Simulation summary

| crystal | symmetry | case | theory | result | lab value |
|---|---|---|---|---|---|
| triclinic Cd2Au3Ag6(02-1) slab | P-1 | - | r2SCAN | specific surface energy 0.86 J/m2 | - |
| orthorhombic TlKS3 | Cmc21 | - | the study of doping limits (r2SCAN+rVV10, against HSE06's band edges) | p-type pinning energy relative to the VBM -0.36 eV | - |
| orthorhombic CdHg2Te3 | Cmc21 | - | r2SCAN+rVV10 | crystal density 7.14 g/cc; E_compound − E_competing phases 10 meV/atom; energy of cohesion 1.99 eV atom⁻¹ | - |
| monoclinic AsN9 | P21/c | - | r2SCAN+rVV10 | magnetic moment per atom 0.00 Bohr magnetons per atom | - |
| tetragonal MgSc2Th | P4/mmm | - | r2SCAN | shear modulus of elasticity 33 GPa; Young's modulus E 80 GPa | - |
| Ag2SnSe2S | Cmc21 | - | r2SCANh | cell volume per atom 26.6 Å3/atom | - |
| orthorhombic Zr3S(023) slab | Cmcm | - | r2SCAN+rVV10 | specific surface energy 1.85 J/m2 | - |
| LiNi2O4 | Imma | - | HSE06 | theoretical smallest direct gap 2.52 eV; crystal density 4.90 g/cc; E_compound − E_competing phases 52 meV/atom | - |
| MgGa2GeN4 | I-42m | interstitial Ag | r2SCAN, against HSE06's band edges | deepest defect level measured from the nearest band edge 0.74 eV | - |
| orthorhombic Au3Pd2Sr3 | Cmcm | - | r2SCAN | shear modulus of elasticity 17 GPa; Young's modulus E 46 GPa | - |
| tetragonal Nb5Se4 | I4/m | - | r2SCAN+rVV10 | shear modulus of elasticity 56 GPa; Young's modulus E 146 GPa | - |
| orthorhombic Sn6RhSc2 | Cmmm | - | r2SCAN | E_f -0.43 eV atom⁻¹ | - |
| tetragonal Zn2SiO4 | I-42d | - | G0W0@r2SCAN | theoretical Eg^QP (G₀W₀) 5.68 eV | Zn2SiO4 (willemite, R-3): band gap = 5.4 eV |
| tetragonal SnAg5Mg2(112) slab | P4/mmm | - | r2SCAN | r2SCAN molecular adsorption energy of H2O -0.68 eV | - |
| tetragonal Ga2Nb3(210) slab | P4/mbm | - | r2SCAN | vacuum work function 4.22 eV | - |
| C16 FeZr2 | - | - | r2SCAN | cell volume per atom 19.0 Å3/atom | volume = 19.01 Å³/atom (diffraction) |
| tetragonal CuO | P42/mmc | - | r2SCAN | largest local moment 0.58 μB; magnetisation μ0M 0.00 T; energy by which FM order is favored over the best competing order -39 meV per magnetic atom | CuO (monoclinic tenorite, AF1 collinear AFM phase, C2/c): ordered moment = 0.68 μB (for Cu, neutron diffraction) |
| rhombohedral BePdSr2 | R3m | - | r2SCAN+rVV10 | magnetic moment per atom 0.00 Bohr magnetons per atom | - |
| gamma-TiAl | P4/mmm | (101) surface | the study of adsorption in the RPA (on RPBE's orbitals and structures) | RPA site-preference energy of CO (top minus best other site) 0.20 eV | - |
| orthorhombic Au2LiSi(201) slab | Pnma | - | r2SCAN | specific surface energy 0.70 J/m2 | - |
| monoclinic MgBa2O3 | C2/c | - | DD-r2SCANH with spin-orbit coupling | DD-r2SCANH minimum direct gap minus fundamental gap 0.00 eV | - |
| trigonal Zr6O(10-10) slab | P-31m | - | r2SCAN | specific surface energy 1.84 J/m2 | - |
| orthorhombic Cu3Er2Si | Pmm2 | - | r2SCAN | bulk elastic modulus 98 GPa | - |
| Cu6Zn3Sn3Se4S8 | Cm | Ti on Cu's site | the study of a defect (r2SCAN, against HSE06's band edges) | energy of formation of the defect with the Fermi energy at the gap centre, in the growth limit that favours it 2.20 eV | - |
| cubic AlCo28 | I-43m | interstitial F atom | r2SCAN | binding energy of a single interstitial F atom -0.10 eV; effective volume of one added fluorine atom 12.1 Å^3; total magnetic moment of the cell with one extra F atom relative to the pristine cell 0.35 μB | - |
| cubic Al3Ga | Pm-3m | - | r2SCAN | E_f 0.06 eV atom⁻¹ | - |
| tetragonal In3Fe | P42/mnm | - | r2SCAN+rVV10 | crystal density 7.76 g/cc; energy of cohesion 3.16 eV atom⁻¹; density of states at the Fermi level 0.22 per eV per atom | - |
| orthorhombic AlGaFe | Pmmm | - | r2SCAN | largest local moment 1.92 μB; magnetisation μ0M 0.00 T; absolute value of the spin polarization at EF 0.00 %; energy by which FM order is favored over the best competing order -83 meV per magnetic atom | - |
| rhombohedral MnCaF6 | R-3 | - | r2SCAN+U | cell volume per atom 13.9 Å3/atom | - |
| Y2Sc2Ga2O | I4/mmm | - | r2SCAN | bulk elastic modulus 87 GPa | - |
| orthorhombic PdNbSi | Pnma | - | r2SCAN | magnetic moment per atom 0.00 Bohr magnetons per atom | - |
| Mg2ZnO3 | P-3m1 | - | r2SCAN | E_f -2.51 eV atom⁻¹ | - |